Task: estimate the HSE06 result for Y3Ta2N5O2 (I4/mmm).
Answer: lattice constant a 4.013 Å, lattice constant c 19.62 Å, density 7.679 g/cm³, mean distance to the nearest neighbour 2.111 Å, shortest distance from N to its first shell of neighbours 1.972 Å and longest distance from N to its first shell of neighbours 2.013 Å

Q: What does r²SCAN give for YPdAu4 intermetallic (F-43m)?
A: The lattice constant a is 7.708 Å, the density is 14.26 g/cm³ and the mean distance to the nearest neighbour is 2.875 Å.

Task: estimate the HSE06 result for K3AuSn4 intermetallic (Pmmn).
Answer: lattice constant a 7.097 Å, lattice constant b 12.68 Å, lattice constant c 6.601 Å, density 4.412 g/cm³, mean distance to the nearest neighbour 3.058 Å and shortest distance from Sn to its first shell of neighbours 2.803 Å

Q: What does PBEsol give for Au8InSn2 (C2/m) (-1.5% biaxial strain in the (001) plane)?
A: The lattice constant a is 15.01 Å, the lattice constant b is 4.073 Å, the lattice constant c is 6.842 Å, the density is 15.69 g/cm³, the mean distance to the nearest neighbour is 2.865 Å and the shortest distance from Au to its first shell of neighbours is 2.839 Å.

Task: estimate the r²SCAN result for In7P3As3Sb (Imm2).
Answer: lattice constant a 4.306 Å, lattice constant b 4.307 Å, lattice constant c 42.52 Å, density 5.236 g/cm³ and mean distance to the nearest neighbour 2.615 Å

Q: What does HSE06 give for Cu2CdGeS4 (Pmn21) (at 12 GPa)?
A: The lattice constant a is 7.451 Å, the lattice constant b is 6.249 Å, the lattice constant c is 6.097 Å, the density is 5.152 g/cm³, the mean distance to the nearest neighbour is 2.215 Å and the mean distance from the Cd site to its 4 nearest neighbours is 2.457 Å.
Measurements on Cu2CdGeS4 (Pmn21) find a = 7.692, b = 6.555, c = 6.299 Å (diffraction, on the paper's own axes). Measurements on Cu2CdGeS4 (orthorhombic, Pmn21) at ambient pressure find a density of 4.6067 g/cm³ (from X-ray cell).

Q: What does r²SCAN give for CuAl6 (I4/mmm) (-0.75% biaxial strain in the (001) plane)?
A: The lattice constant a is 2.790 Å, the lattice constant c is 27.01 Å, the density is 3.560 g/cm³, the mean distance to the nearest neighbour is 2.703 Å, the shortest distance from Cu to its first shell of neighbours is 2.587 Å and the longest distance from Cu to its first shell of neighbours is 2.790 Å.

Q: What does r²SCAN give for ZrBa2STe2Se (Immm)?
A: The lattice constant a is 5.021 Å, the lattice constant b is 5.245 Å, the lattice constant c is 17.61 Å, the density is 5.243 g/cm³ and the mean distance to the nearest neighbour is 2.916 Å.

Task: estimate the PBEsol result for BaMn2As2 (I4/mmm).
Answer: lattice constant a 4.010 Å, lattice constant c 13.02 Å, density 6.297 g/cm³ and mean distance to the nearest neighbour 2.637 Å
Experiment gives it a = 4.154, c = 13.415 Å (tetragonal ThCr2Si2-type, 10 K, neutron powder diffraction).

Task: estimate the HSE06+D3 result for C2F6Se (P21/m) (external pressure of 1.5 GPa) (remark: doubtful: two programs disagree under rev-vdW-DF2).
Answer: lattice constant a 5.638 Å, lattice constant b 7.504 Å, lattice constant c 5.744 Å and change in volume -10.88 %

Task: estimate the r²SCAN result for Ni2AuSn4 (R-3m) (at 4 GPa).
Answer: lattice constant a 4.188 Å, lattice constant c 26.32 Å, density 9.833 g/cm³, mean distance to the nearest neighbour 2.609 Å, shortest distance from Ni to its first shell of neighbours 2.572 Å and longest distance from Ni to its first shell of neighbours 2.677 Å
In the lab, Ni2AuSn4 (R-3m) at ambient pressure shows a = 4.226 Å (diffraction).

Task: estimate the r²SCAN result for CdAgNaSeS (P3m1) (+3% [1-100] uniaxial strain).
Answer: lattice constant a 4.385 Å, lattice constant c 14.19 Å, density 5.094 g/cm³, mean distance to the nearest neighbour 2.680 Å, shortest distance from Ag to its first shell of neighbours 2.544 Å and mean transverse strain -0.974 %

Q: What does r²SCAN+D3(BJ) give for indium bismuth selenide (InBi4Se7) (P-3m1) (+2% isotropic strain within the (0001) plane)?
A: The lattice constant a is 4.232 Å, the lattice constant c is 22.25 Å, the density is 7.236 g/cm³, the mean distance to the nearest neighbour is 2.889 Å, the shortest distance from Bi to its first shell of neighbours is 2.849 Å and the longest distance from Bi to its first shell of neighbours is 3.137 Å.

Task: estimate the r²SCAN result for In2Ga5Sb7 (R3m).
Answer: lattice constant a 4.423 Å, lattice constant c 76.01 Å, density 5.533 g/cm³ and mean distance to the nearest neighbour 2.685 Å

Task: estimate the r²SCAN result for CuIn2Bi (R3m) (-1.2% biaxial strain in the (0001) plane).
Answer: lattice constant a 4.333 Å, lattice constant c 18.09 Å, density 8.507 g/cm³, mean distance to the nearest neighbour 2.733 Å, shortest distance from Bi to its first shell of neighbours 2.821 Å and longest distance from Bi to its first shell of neighbours 3.226 Å

Q: What does r²SCAN give for hafnium niobium oxide (Hf3NbO8) (Cmmm) (+3% [010] uniaxial strain)?
A: The lattice constant a is 7.124 Å, the lattice constant b is 10.37 Å, the lattice constant c is 3.530 Å, the density is 9.637 g/cm³, the mean distance to the nearest neighbour is 2.190 Å and the shortest distance from Nb to its first shell of neighbours is 2.185 Å.